Computed values

In the lab, Fe3Si (D03, Fm-3m) at ambient pressure shows an ordered moment of 2.3 μB (for Fe, B site, approximate, neutron diffraction). At the PBEsol level, Fe3Si (No. 225) (pressure: 10 GPa) shows a density of states within about 0.2 eV of the Fermi level of 0.919 states/eV per atom, a mean Fermi velocity of 1.775 10⁵ m/s, a spin polarisation near the Fermi level of 30.18 % and a largest spin moment on one atom of 2.386 μB.
When SnO2 (rutile, P42/mnm) is measured, the highest zone-centre phonon is 779.5 cm⁻¹ (powder, 80 K, Raman spectroscopy). At the LDA level, fluorite-type SnO2 (No. 225) (remark: without LO-TO splitting) shows a highest zone-center phonon frequency of 530 cm-1.
According to r2SCAN, CuZnO2 (No. 12) has a density of states within about 0.2 eV of the Fermi level of 0.563 states/eV per atom.
According to GW (G0W0 from PBE), SnPtS2Se2 (P2/m) has a computed smallest direct gap of 1.088 eV.
According to PBEsol, Au4NF (No. 215) has a lowest optical phonon at the zone centre (negative if imaginary) of 12.47 cm⁻¹.
At the r2SCAN level, Mg2PtPd (Fm-3m) shows a density of states within about 0.2 eV of the Fermi level of 0.348 states/eV per atom and a mean Fermi velocity of 8.178 10⁵ m/s.
According to LDA, ZnSnGe2O4 (No. 107) has a volume of 14 Å³/atom.
At the PBEsol level, a 2D sheet of GaAlTe2 (biaxially strained in plane by -0.8%) shows a computed band gap of 1.8 eV.
According to PBE, MgZn4O5 (No. 8) (+1% (100) biaxial strain) has a longest distance from O to its first shell of neighbours of 2.016 Å and a strain normal to the (100) plane of -1.039 %.
According to r2SCAN, Hf3TiAl2C2 (P3m1) (-0.75% biaxial strain in the (10-10) plane) has a volume of 16 Å³/atom.
According to PBEsol, a 2D sheet of MnNiSSe (remark: doubtful) has a work function of 4.1 eV.
At the PET-OMAD-S (machine-learned potential) level, TiSiC2 (P63mc) (-1% biaxial strain in the (0001) plane) shows a volume of 11 Å³/atom.
According to MACE-MPA-0+D3(BJ) (machine-learned potential), GaAl3O6 (R-3) (+1% biaxial strain in the (0001) plane) has an energy relative to the unstrained cell of 3.133 meV/atom and a mean in-plane stress, positive in tension of 5.297 GPa.
At the rigid-ion Morse (force field) level, MgZnO2 (P3m1) (+1.6% biaxial strain in the (0001) plane) shows a volume of 12 Å³/atom.
According to PBEsol, chalcopyrite ZnGeAs2 (-1% (110) biaxial strain) has an energy relative to the unstrained cell of 2.125 meV/atom and a mean in-plane stress, positive in tension of -1.476 GPa.
At the HSE06@PBE level, a 2D sheet of SnSSe (biaxially strained in plane by +1.2%) shows a computed band gap of 1.7 eV.
According to PBE, LiSbTi2S6 (No. 146) has a formation energy of -1.0 eV/atom.
At the PBEsol+D3(BJ) level, CuCd5O6 (No. 157) shows a largest spin moment on one atom of 0.553 μB.
At the PBEsol level, Sc2Fe17C3 (No. 166) (+1.2% [0001] uniaxial strain) shows a net magnetic moment of 1.3 μB/atom.
According to SevenNet-0 (machine-learned potential), YLuSi2O7 (No. 5) (remark: without LO-TO splitting) has a highest zone-center phonon frequency of 1051 cm-1.
Experiment gives GaAs (F-43m) a volume of 22.59 Å³/atom (diffraction). At the WC level, wurtzite GaAs (No. 186) shows a volume of 23 Å³/atom.
At the PBEsol level, a 2D sheet of GeSSe (biaxially strained in plane by -1.6%) shows a computed band gap of 0.0 eV.
Experiment gives SrAuBi (P63/mmc) a volume of 28.80 Å³/atom (diffraction). According to PBEsol, SrAuBi (No. 194) has a volume of 29 Å³/atom.
At the PET-OMat-S (machine-learned potential) level, Ga3Al3As5Sb (No. 156) (remark: without LO-TO splitting) shows a highest zone-center phonon frequency of 363 cm-1.
According to SevenNet-0 (machine-learned potential), CuAsC2O6 (No. 148) (remark: without LO-TO splitting) has a highest zone-center phonon frequency of 1303 cm-1.
According to PBE+D3(BJ), WSTe (No. 187) (+2% [1-100] uniaxial strain) has an energy relative to the unstrained cell of 3.718 meV/atom and a uniaxial stress, positive in tension of 3.088 GPa.
According to PBEsol+D3(BJ), B4N3P (No. 187) has a mean electron effective mass of 0.09 m_e.
According to PBE+D3(BJ), InGa3Se4 (P3m1) has a lattice constant a of 3.837 Å, a lattice constant c of 32.16 Å, a density of 5.183 g/cm³ and a mean distance to the nearest neighbour of 2.517 Å.
At the TPSS level, monoclinic WP2 shows a density of states within about 0.2 eV of the Fermi level of 0.296 states/eV per atom.
Measurements on AlB2 (P6/mmm) find a highest zone-centre phonon of 980 cm⁻¹ (hexagonal AlB2-type, Raman scattering). At the MACE-MPA-0 (machine-learned potential) level, AlB2 (No. 191) (remark: without LO-TO splitting) shows a highest zone-center phonon frequency of 638 cm-1.
At the HSEsol level, GeSnO4 (Cmmm) shows a computed band gap of 2.4 eV.
According to PET-OMat-S (machine-learned potential), PtNi3Ge4 (No. 6) has a bulk modulus of 132 GPa.